Computed values

monoclinic Sn₆S₃SeTe₂ (No. 12) by PET-MAD-S 1.6 (machine-learned potential) (remark: without LO-TO splitting) -> highest-frequency Γ mode without LO–TO splitting 172 cm-1
W3ZrSe8 (Pmm2) by PBE+D3(BJ) -> DOS within ~0.4 eV of E_F 0.318 states/eV per atom
Mn2As (P4/nmm), +2.4% uniaxial strain along [110], other dimensions held by LDA -> net magnetic moment μ 1.7 μ_B/atom
tetragonal Ba₂SrZr₃O₉ (No. 123) by PBE -> electron effective mass 0.51 mₑ
orthorhombic ordered Ge₀.₅Si₀.₅O₂ (No. 65), +0.75% [100] uniaxial strain by PBEsol -> V/N 9 Å³/atom
trigonal ordered In₀.₅Al₀.₅P (No. 156) by PET-MAD-S 1.6+D3(BJ) (machine-learned potential) -> V/N 23 Å³/atom
orthorhombic Sr₂HfZrO₆ (No. 38) by WC -> V/N 14 Å³/atom
InIO3 (P63) by PBEsol -> theoretical VBM–CBM gap 0.0 eV
tetragonal RuCoAl₂ (No. 99) by revTPSS -> V/N 12 Å³/atom
trigonal TaNbMo₂C₂ (No. 156) by PET-OMat-S (machine-learned potential) (remark: without LO-TO splitting) -> highest-frequency Γ mode without LO–TO splitting 633 cm-1
monoclinic Na₃IrNi₂O₆ (No. 12) by PBE+U -> E_f -1.5 eV per atom
orthorhombic MgZn₂O₃ (No. 71) by GLLB-SC -> theoretical VBM–CBM gap 3.5 eV; vs measured: MgZn2O3 (alloy, P63mc): band gap = 3.99 eV (film, optical transmission)
orthorhombic TiSi (titanium monosilicide) (No. 65), (100) in-plane biaxial strain of +3%, no out-of-plane cell relaxation by PBEsol -> DOS within ~0.2 eV of E_F 0.592 states/eV per atom, E_strained − E_unstrained 22.91 meV atom⁻¹, average in-plane stress (tensile positive) 8.303 GPa
Al3SbAs2 (I-4m2) by PET-MAD-S 1.6 (machine-learned potential) -> lowest optical phonon frequency at Γ (imaginary shown as negative) 75.12 cm-1
monoclinic ZrTi₂SnS₈ (No. 12), +1.5% [100] uniaxial strain by PBE+D3(BJ) -> V/N 20 Å³/atom
AgAlO2 (P63/mmc), +1.5% biaxial strain in the (0001) plane by PBEsol -> theoretical VBM–CBM gap 1.6 eV; vs measured: unstrained AgAlO2 (orthorhombic β, Pna21): band gap = 2.95 eV
orthorhombic Pb₂YTaF₁₂ (No. 21) by PBEsol (remark: doubtful) -> hole effective mass m_h* harmonically averaged over directions 1.062 mₑ
hexagonal In₂GaAlO₆ (No. 187), (112̄0) in-plane biaxial strain of -1% by rSCAN (remark: doubtful) -> hole effective mass m_h* harmonically averaged over directions 1.859 mₑ
monoclinic MgSiO₃ (magnesium metasilicate) (No. 8) by TASK -> electron effective mass 0.52 mₑ
HfS₂ (hafnium disulphide), atomically thin sheet by MS2 -> ionisation energy 6.7 eV
monoclinic In₄PAs₂Sb (No. 6) by PBE -> V/N 30 Å³/atom
Mg3Zn2Cd3S8 (Pm) by LDA -> E_f -1.0 eV per atom
monoclinic SrZn₂N₂ (No. 10), +0.8% [100] uniaxial strain by r²SCAN -> DOS within ~0.2 eV of E_F 0.174 states/eV per atom, E_strained − E_unstrained 0.243 meV atom⁻¹, uniaxial tensile stress (negative in compression) 0.743 GPa
trigonal ordered Mg₀.₅Zn₀.₅O (No. 156), under 10 GPa by PBE -> hole effective mass m_h* harmonically averaged over directions 0.849 mₑ